SevenNet-l3i5 (machine-learned potential) gives VRuCoSi₃ in R3m (remark: without LO-TO splitting) a maximum zone-center phonon frequency (no LO-TO splitting) of 331 cm⁻¹.
HSE06 gives MoP in P6̄m2 (+0.75% [112̄0]/[11̄00] shear strain) (remark: without LO-TO splitting) a maximum zone-center phonon frequency (no LO-TO splitting) of 423 cm⁻¹. Experimentally, unstrained MoP (P-6m2) has a highest zone-centre phonon of 409 cm⁻¹ (single crystal, Raman at room temperature).